DFT results

According to r2SCAN's bands fitted to HSE06's (with spin-orbit coupling), the silver tantalum telluride Ag3TaTe4 (P-43m, no. 215) (temperature: 900, bands: hse06, carriers: electrons, doping: 19) has a bandgap of the input band structure (HSE06 with SOC) of 1.76 eV. According to an optimally tuned hybrid (PBE-based, with a spin-orbit correction), the zinc beryllium aluminum oxide Zn3BeAl8O16 (P6_3mc, no. 186) has a computed difference between the minimum direct gap and the fundamental gap with the optimally tuned hybrid functional of 0.00 eV. According to r2SCAN+rVV10, the calcium magnesium phosphide CaMg2P2 (P-3m1, no. 164) has a volume per atom of 21.3 Å^3/atom. At the Boltzmann equation in PET-MAD, on a structure that the potential relaxed and DFT didn't level, LiCaN (P21/c) (temperature: 300) shows an average lattice thermal conductivity at 300 K from the Boltzmann transport equation with a machine-learned potential of 2.04 W/m·K, a κL along the highest-κL direction (BTE, MLIP, 300 K) of 2.39 W/m·K, a κL along the lowest-κ direction at 300 K (MLIP, BTE) of 1.68 W/m·K, a highest-to-lowest directional ratio of lattice thermal conductivity κl at 300 K obtained by solving the BTE with a machine learning potential (MLP) of 1.42, an average lattice thermal conductivity without isotope scattering at 300 K from the Boltzmann transport equation with a machine-learned interatomic potential of 2.05 W/m·K and a mean relative phonon linewidth at 300 K (BTE, machine-learning potential) of 3.69 %. When Be2SiO4 (R-3) is measured, the band gap is 8.5 eV (single crystal, 300 K, estimate from VUV reflection and luminescence excitation spectra). At the DFT-HSE06 level, Be2SiO4 (P-42m, no. 111) shows a computed smallest direct band-gap energy Eg,dir of 8.21 eV. At the DD-r2SCANH with spin-orbit coupling level, GaSiSe (R-3m, no. 166) shows an energy by which the lowest direct gap exceeds the band gap with the DD-r2SCANH functional of 0.00 eV. According to linear response in r2SCAN, the yttrium scandium selenide Y2Sc3Se5 (R-3m, no. 166) has an electron-phonon coupling parameter λel-ph of 0.51. At the revTPSS level, Mg4RhCu intermetallic (P6_222, no. 180) shows a crystallographic density Dx of 4.07 g/cm³ and a D(EF) of 0.43 per eV per atom.